First-principles data

trigonal AsAu$_{2}$Ca$_{2}$P (P3m1), under 4 GPa pressure by r²SCAN -> cell volume per atom 20.5 Å³ per atom
cubic NbRh$_{3}$ (Pm$\bar{3}$m), biaxially strained by -2% in the (111) plane by HISS -> cell volume per atom 13.7 Å³ per atom; vs observed: unstrained NbRh3 (Pm-3m): volume = 14.43 Å³/atom (diffraction)
Ni2AuIn3 (Cmmm) by MACE-MPA-0 (machine-learned potential) -> cell volume per atom 19.4 Å³ per atom
orthorhombic AlCu$_{2}$Ru (Pmmm) by GGA-PBEsol -> cell volume per atom 12.4 Å³ per atom
orthorhombic Al$_{4}$Au$_{4}$Hf$_{3}$Zr (Imm2) by GGA-PBEsol (remark: doubtful: it relaxed to a cell whose proportions differ from the given one's by over 8%) -> cell volume per atom 17.8 Å³ per atom
rhombohedral Mg$_{3}$N$_{2}$ (R$\bar{3}$c) by MS1 -> cell volume per atom 12.0 Å³ per atom
trigonal BeCaHP (P3m1) by r²SCAN -> cell volume per atom 13.6 Å³ per atom
hexagonal GeSi (P$\bar{6}$m2), under 3 GPa pressure by HSE -> cell volume per atom 20.6 Å³ per atom
monoclinic Ca$_{2}$Cl$_{3}$O$_{2}$ (C2/m) by r²SCAN -> cell volume per atom 21.9 Å³ per atom
tetragonal Ag$_{2}$ClCs$_{3}$ (P4/mmm) by HSE -> cell volume per atom 43.3 Å³ per atom
tetragonal NbO$_{5}$V (P4/nmm), under 9 GPa pressure by r²SCAN -> cell volume per atom 12.4 Å³ per atom
tetragonal AuBaCd$_{2}$Zn (I4mm) by r²SCAN+rVV10 -> cell volume per atom 24.8 Å³ per atom
ZrSi2CGe2 (Imm2), -1.5% biaxial strain in the (100) plane by PET-OMat-S (machine-learned potential) -> cell volume per atom 18.7 Å³ per atom
tetragonal F$_{2}$Fe$_{2}$OSe$_{2}$Sr$_{2}$ (I4/mmm), under 12 GPa pressure by r²SCAN -> cell volume per atom 15.1 Å³ per atom
NaCl-type BaO by rev-vdW-DF2 -> cell volume per atom 22.0 Å³ per atom
orthorhombic NbRh$_{2}$ (Cmcm) by GGA-PBEsol -> cell volume per atom 14.7 Å³ per atom
triclinic ClITe (P1) by LDA -> cell volume per atom 32.6 Å³ per atom
tetragonal AsNi$_{5}$Si (P4/mmm), under uniaxial strain of -0.5% in the [001] direction by SCAN+rVV10 -> cell volume per atom 11.3 Å³ per atom
orthorhombic CMoNRuW$_{2}$ (Imm2) by GGA-PBEsol -> cell volume per atom 11.8 Å³ per atom
cubic Fe$_{2}$LiSi (Fm$\bar{3}$m) by HISS (remark: doubtful) -> cell volume per atom 12.6 Å³ per atom
tetragonal GaIn$_{4}$N$_{5}$ (I4/m) by SevenNet-l3i5 (machine-learned potential) -> cell volume per atom 12.4 Å³ per atom
tetragonal Ba$_{2}$BiBrCa$_{2}$Te$_{2}$ (I4/mmm) by B1WC -> cell volume per atom 37.3 Å³ per atom
monoclinic Au$_{2}$Cs$_{3}$KP$_{2}$ (Pm) by GGA-PBEsol -> cell volume per atom 32.1 Å³ per atom
La2Ir2Cu (Immm) by GGA-PBEsol -> cell volume per atom 20.7 Å³ per atom
Pt10SnGe (P-1) by r²SCAN+SOC -> cell volume per atom 15.6 Å³ per atom
Cu2GaBS4 (I-4), +4.5% uniaxial strain along [100] by HSE -> cell volume per atom 16.7 Å³ per atom
YGaH6 (R-3m), +1% biaxial strain in the (0001) plane by r²SCAN -> cell volume per atom 8.7 Å³ per atom
Zr2W3N5 (P-6m2) by PET-MAD-S 1.6 (machine-learned potential) -> cell volume per atom 10.9 Å³ per atom
Si3C (C2/m) by LDA -> cell volume per atom 14.5 Å³ per atom
CdHgZn2Se4 (P-42m) by PET-OMAD-S (machine-learned potential) -> cell volume per atom 25.2 Å³ per atom
tetragonal Ti$_{4}$Zr (I4/m) by SevenNet-l3i5 (machine-learned potential) (remark: doubtful: it relaxed to a cell whose proportions differ from the given one's by over 8%) -> cell volume per atom 18.6 Å³ per atom
Cd3HgS2Se2 (P3m1) by GGA-PBEsol -> cell volume per atom 26.6 Å³ per atom